When Ca₃MgCu₂ in P4/mmm, tetragonal (-1% biaxial strain in the (100) plane) is calculated with DFT (r2SCAN), the unit-cell edge length c is 11.77 Å, the calculated density is 3.035 g cm⁻³, the mean nearest-neighbour (NN) spacing is 3.117 Å, the minimum first-shell distance around Ca is 3.036 Å and the maximum distance from Ca to its first-shell neighbors is 3.075 Å.
We ran DFT (r2SCAN) on Hg3ZnSTe3 in R3m (+1.2% biaxial strain in the (11-20) plane) and found that its unit-cell edge length c is 11.01 Å, its calculated density is 7.129 g cm⁻³, its mean nearest-neighbour (NN) spacing is 2.596 Å, its minimum first-shell distance around S is 2.335 Å, its maximum distance from S to its first-shell neighbors is 2.711 Å and its perpendicular strain ε_⊥ along the (11-20) normal is -1.138 %.
We ran DFT (PBEsol) on Ga2NP in P3m1 (+2.4% biaxial strain in the (10-10) plane) and found that its unit-cell edge length c is 5.982 Å, its calculated density is 4.786 g cm⁻³, its mean nearest-neighbour (NN) spacing is 2.075 Å, its minimum first-shell distance around Ga is 1.978 Å, its maximum distance from Ga to its first-shell neighbors is 2.409 Å and its perpendicular strain ε_⊥ along the (10-10) normal is -1.702 %.
We ran DFT (r2SCAN) on ordered Ta₀.₅Nb₀.₅Mo₃ in P4/mmm, tetragonal (+2% biaxial strain in the (100) plane) and found that its unit-cell edge length c is 6.499 Å, its calculated density is 10.71 g cm⁻³, its mean nearest-neighbour (NN) spacing is 2.740 Å, its minimum first-shell distance around Nb is 2.743 Å, its maximum distance from Nb to its first-shell neighbors is 2.807 Å and its perpendicular strain ε_⊥ along the (100) normal is -1.850 %.
We ran hybrid DFT (HSE06) on Cs2RbMg3H9 in R-3m (-3% uniaxial strain along [11-20]) and found that its unit-cell edge length c is 22.25 Å, its calculated density is 3.025 g cm⁻³, its mean nearest-neighbour (NN) spacing is 2.197 Å, its minimum first-shell distance around Rb is 2.984 Å, its maximum distance from Rb to its first-shell neighbors is 3.191 Å and its mean transverse normal strain is 0.536 %.
We ran hybrid DFT (HSE06) on CsPbInCl₆ in P312, trigonal (-1.6% uniaxial strain along [11-20]) (remark: doubtful: two programs disagree under PBEsol) and found that its unit-cell edge length c is 7.569 Å.
We ran DFT (r2SCAN) on SrPtGe₃ in Fmm2, orthorhombic and found that its unit-cell edge length c is 10.10 Å, its calculated density is 8.066 g cm⁻³, its mean nearest-neighbour (NN) spacing is 2.660 Å and its average distance d_avg from Sr to the 17 nearest atoms is 3.420 Å.
We ran DFT (r2SCAN) on Ba₂V₂Se₂OF₂ in I4/mmm, tetragonal (+1.5% uniaxial strain along [100]) (remark: not the ground state; doubtful: two programs disagree under PBEsol) and found that its unit-cell edge length c is 18.87 Å, its mean nearest-neighbour (NN) spacing is 2.495 Å, its minimum first-shell distance around F is 2.632 Å, its maximum distance from F to its first-shell neighbors is 3.049 Å and its mean transverse normal strain is -0.491 %.
We ran DFT (r2SCAN) on Co2HfSi2 in I4/mmm (+0.75% biaxial strain in the (100) plane) and found that its unit-cell edge length c is 9.626 Å, its calculated density is 8.879 g cm⁻³, its mean nearest-neighbour (NN) spacing is 2.350 Å, its minimum first-shell distance around Co is 2.220 Å, its maximum distance from Co to its first-shell neighbors is 2.230 Å and its perpendicular strain ε_⊥ along the (100) normal is -0.581 %.
We ran DFT (PBEsol) on BaSbAuTe₃ in P2₁/m, monoclinic (remark: doubtful) and found that its unit-cell edge length c is 9.760 Å.
When Hg4ZnSe2Te3 in R3m (-2% biaxial strain in the (11-20) plane) is calculated with DFT (r2SCAN), the unit-cell edge length c is 53.91 Å, the calculated density is 7.526 g cm⁻³, the mean nearest-neighbour (NN) spacing is 2.686 Å, the minimum first-shell distance around Hg is 2.638 Å, the maximum distance from Hg to its first-shell neighbors is 2.791 Å and the perpendicular strain ε_⊥ along the (11-20) normal is 2.119 %.
When D022 TaNi₃ (-1.2% biaxial strain in the (100) plane) is calculated with DFT (r2SCAN), the unit-cell edge length c is 7.325 Å, the calculated density is 12.47 g cm⁻³, the mean nearest-neighbour (NN) spacing is 2.548 Å, the minimum first-shell distance around Ni is 2.548 Å, the maximum distance from Ni to its first-shell neighbors is 2.587 Å and the perpendicular strain ε_⊥ along the (100) normal is 1.417 %. Experimentally, unstrained TaNi3 (I4/mmm) has a = 3.627, c = 7.455 Å (diffraction).
We ran DFT (r2SCAN) on Mo₂GaC MAX phase in P6₃/mmc, hexagonal (+2% uniaxial strain along [1-100]) and found that its unit-cell edge length c is 12.94 Å, its calculated density is 8.513 g cm⁻³, its mean nearest-neighbour (NN) spacing is 2.270 Å, its minimum first-shell distance around C is 2.113 Å, its maximum distance from C to its first-shell neighbors is 2.131 Å and its mean transverse normal strain is -0.563 %. Experiment gives unstrained Mo2GaC (P63/mmc) a = 3.01, c = 13.18 Å (powder) and a density of 8.79 g/cm³ (theoretical density from lattice parameters).
When CdHgS2 in I-42d (+1.5% biaxial strain in the (100) plane) is calculated with hybrid DFT (HSE06), the unit-cell edge length c is 12.00 Å, the calculated density is 6.040 g cm⁻³, the mean nearest-neighbour (NN) spacing is 2.560 Å, the minimum first-shell distance around S is 2.556 Å, the maximum distance from S to its first-shell neighbors is 2.572 Å and the perpendicular strain ε_⊥ along the (100) normal is -2.198 %.
When TiPtAu₂ in P4/mmm, tetragonal is calculated with DFT (r2SCAN) (remark: doubtful: two programs disagree under PBEsol), the unit-cell edge length c is 3.973 Å.
When SnSiO4 in I-4 (-3.6% uniaxial strain along [100]) is calculated with hybrid DFT (HSE06), the unit-cell edge length c is 7.976 Å, the calculated density is 3.265 g cm⁻³, the mean nearest-neighbour (NN) spacing is 1.671 Å, the minimum first-shell distance around O is 1.620 Å, the maximum distance from O to its first-shell neighbors is 1.622 Å and the mean transverse normal strain is 0.271 %.
When PtS in P42/mmc (-4.5% biaxial strain in the (100) plane) is calculated with DFT (r2SCAN), the unit-cell edge length c is 5.835 Å, the calculated density is 10.63 g cm⁻³, the mean nearest-neighbour (NN) spacing is 2.265 Å, the minimum first-shell distance around Pt is 2.253 Å, the maximum distance from Pt to its first-shell neighbors is 2.300 Å and the perpendicular strain ε_⊥ along the (100) normal is 4.155 %. Experiment gives unstrained PtS (cooperite, tetragonal, P42/mmc) a density of 10.04 g/cm³. Experiment gives unstrained PtS (tetragonal, B17, P42/mmc) a = 3.469, c = 6.109 Å.
We ran DFT (r2SCAN) on TiNbVBi in I4/mmm, tetragonal (+0.5% biaxial strain in the (100) plane) and found that its unit-cell edge length c is 12.03 Å, its calculated density is 9.101 g cm⁻³, its mean nearest-neighbour (NN) spacing is 2.796 Å, its minimum first-shell distance around Bi is 2.953 Å, its maximum distance from Bi to its first-shell neighbors is 3.008 Å and its perpendicular strain ε_⊥ along the (100) normal is -0.401 %.
When rhombohedral potassium metaniobate (-1.5% uniaxial strain along [1-100]) is calculated with DFT (r2SCAN), the unit-cell edge length c is 7.002 Å, the calculated density is 4.615 g cm⁻³, the mean nearest-neighbour (NN) spacing is 2.063 Å, the minimum first-shell distance around Nb is 1.873 Å, the maximum distance from Nb to its first-shell neighbors is 2.184 Å and the mean transverse normal strain is 0.545 %. Experiment gives unstrained KNbO3 (Amm2) a density of 4630 kg/m³ (single crystal).
We ran DFT (r2SCAN) on Zr₈Pt₂AgAu in I4/mmm, tetragonal (-1.6% biaxial strain in the (100) plane) and found that its unit-cell edge length c is 21.86 Å, its calculated density is 9.705 g cm⁻³, its mean nearest-neighbour (NN) spacing is 2.896 Å, its minimum first-shell distance around Au is 2.948 Å, its maximum distance from Au to its first-shell neighbors is 3.341 Å and its perpendicular strain ε_⊥ along the (100) normal is 1.781 %.
When wurtzite boron monoarsenide in P6₃mc, hexagonal (-0.5% biaxial strain in the (10-10) plane) is calculated with DFT (r2SCAN), the unit-cell edge length c is 5.551 Å, the calculated density is 5.244 g cm⁻³, the mean nearest-neighbour (NN) spacing is 2.060 Å, the minimum first-shell distance around B is 2.060 Å, the maximum distance from B to its first-shell neighbors is 2.078 Å and the perpendicular strain ε_⊥ along the (10-10) normal is 0.112 %. Experiment gives unstrained BAs (zincblende, F-43m) a density of 5.22 g/cm³ (300 K).
We ran r²SCAN+D3(BJ) on Se₂S in C2, monoclinic and found that its unit-cell edge length c is 4.808 Å, its calculated density is 4.006 g cm⁻³, its mean nearest-neighbour (NN) spacing is 2.227 Å, its β (conventional cell) is 90.63 °, its minimum first-shell distance around Se is 2.227 Å and its maximum distance from Se to its first-shell neighbors is 2.383 Å.
We ran r²SCAN+rVV10 on FeF₄ (iron(IV) fluoride) in Cmmm, orthorhombic (remark: not the ground state) and found that its unit-cell edge length c is 3.003 Å, its calculated density is 3.636 g cm⁻³, its mean nearest-neighbour (NN) spacing is 1.795 Å, its minimum first-shell distance around F is 1.703 Å and its maximum distance from F to its first-shell neighbors is 1.933 Å.
We ran DFT (r2SCAN) on LaYBi₂ in R-3m, rhombohedral (+0.5% biaxial strain in the (10-10) plane) and found that its unit-cell edge length c is 22.56 Å, its calculated density is 7.789 g cm⁻³, its mean nearest-neighbour (NN) spacing is 3.221 Å, its minimum first-shell distance around La is 3.305 Å, its maximum distance from La to its first-shell neighbors is 3.311 Å and its perpendicular strain ε_⊥ along the (10-10) normal is -0.419 %.
We ran DFT (r2SCAN) on RbK2LaCl6 in R3 (remark: doubtful: two programs disagree under PBEsol) and found that its unit-cell edge length c is 20.35 Å.
We ran DFT (r2SCAN) on BeCu₂SnTe₄ in I-4, tetragonal (-0.8% uniaxial strain along [100]) and found that its unit-cell edge length c is 11.97 Å, its calculated density is 5.883 g cm⁻³, its mean nearest-neighbour (NN) spacing is 2.536 Å, its minimum first-shell distance around Sn is 2.794 Å, its maximum distance from Sn to its first-shell neighbors is 2.794 Å and its mean transverse normal strain is 0.281 %.
When TiPtNiZn in I-4m2, tetragonal (-1.5% uniaxial strain along [100]) is calculated with DFT (r2SCAN), the unit-cell edge length c is 7.315 Å, the calculated density is 11.30 g cm⁻³, the mean nearest-neighbour (NN) spacing is 2.629 Å, the minimum first-shell distance around Pt is 2.643 Å, the maximum distance from Pt to its first-shell neighbors is 2.716 Å and the mean transverse normal strain is 0.655 %.
When FrCs₄HBr₄ in I4/m, tetragonal (-1.5% uniaxial strain along [100]) is calculated with hybrid DFT (HSE06), the unit-cell edge length c is 7.268 Å, the calculated density is 3.790 g cm⁻³, the mean nearest-neighbour (NN) spacing is 3.487 Å, the minimum first-shell distance around Cs is 3.368 Å, the maximum distance from Cs to its first-shell neighbors is 3.781 Å and the mean transverse normal strain is 0.286 %.
When NaRhBr₆ in R-3, rhombohedral is calculated with DFT (r2SCAN) (remark: doubtful), the unit-cell edge length c is 16.99 Å.
When hexagonal iron monogermanide (+3% biaxial strain in the (10-10) plane) is calculated with DFT (r2SCAN), the unit-cell edge length c is 4.233 Å, the calculated density is 6.911 g cm⁻³, the mean nearest-neighbour (NN) spacing is 2.511 Å, the minimum first-shell distance around Ge is 2.487 Å, the maximum distance from Ge to its first-shell neighbors is 2.571 Å and the perpendicular strain ε_⊥ along the (10-10) normal is -1.358 %. Experiment gives FeGe (hexagonal B35 (CoSn-type) kagome, undistorted 1x1x1, P6/mmm) a = 4.995, c = 4.053 Å (single crystal, 300 K, single-crystal X-ray diffraction).
We ran DFT (r2SCAN) on K2O in Pnma (remark: doubtful: two programs disagree under PBEsol) and found that its unit-cell edge length c is 8.117 Å.
When zinc metasilicate ilmenite (-2.25% uniaxial strain along [1-100]) is calculated with hybrid DFT (HSE06), the unit-cell edge length c is 13.89 Å, the calculated density is 5.281 g cm⁻³, the mean nearest-neighbour (NN) spacing is 1.800 Å, the minimum first-shell distance around Si is 1.752 Å, the maximum distance from Si to its first-shell neighbors is 1.813 Å and the mean transverse normal strain is 0.724 %. Experiment gives unstrained ZnSiO3 (ilmenite, R-3) a = 4.746, c = 13.757 Å and a density of 5.253 g/cm³ (X-ray density, powder X-ray diffraction).